Compound  Symmetry  System  Functional  Remark  Result  experimental value
Cu2MnSe4Si  No. 31  -  TM  -  computed maximum bandgap in the neighbourhood of the Fermi energy 0.629 eV; computed energy gap between occupied and unoccupied states 0.629 eV  -
CoMn2Ta2V  No. 63  -  DFT (PBEsol)  -  heat of formation -0.26 eV per atom  -
K3NbO2S2(110)  No. 42  13.7 Å thin film  HISS  -  computed direct gap Eg,dir 4.310 eV  -
La3Al4Sn2  C2/m  -  DFT (r2SCAN)  -  average distance from Al to its 6 nearest neighbors 2.981 Å  -
Bi2Fe4O9  No. 55  -  HISS  not the ground state  computed maximum bandgap in the neighbourhood of the Fermi energy 3.857 eV; computed energy gap between occupied and unoccupied states 3.857 eV; largest local spin magnetic moment μ_spin 4.250 μ_B  optical gap = 2.13 eV (mullite-type, powder, direct transition, calcined above 873 K, diffuse reflectance), ordered moment = 3.52 μB (single crystal, for Fe, 15 K, single-crystal neutron diffraction)
C2TaW(11-20)  No. 187  4.4 Å thin film  r2SCAN+SOC  doubtful: it includes the strain energy of another functional's geometry  surface energy per unit area 3.39 J/m^2  -
C2BiO3  C2/m  neutral C vacancy, 36-atom cell  GW (G₀W₀@r2SCAN)  -  computed maximum bandgap in the neighbourhood of the Fermi energy 3.687 eV; computed energy gap between occupied and unoccupied states 3.687 eV  -
Al3Mg3Zn  No. 176  -  vdW-DF2  -  computed electronic band gap 0.00 eV  -